Q: What does PET-OMAD-S (machine-learned potential) give for GaInSb2 (P3m1)?
A: The second-order elastic constant C44 is 18.65 GPa.

Task: estimate the PBE0@PBE result for orthorhombic lithium magnesium nitride (biaxially strained by -3% in the (100) plane).
Answer: theoretical energy band gap 4.03 eV
In the lab, unstrained LiMgN (alloy, Fm-3m) shows a band gap of 3.3 eV.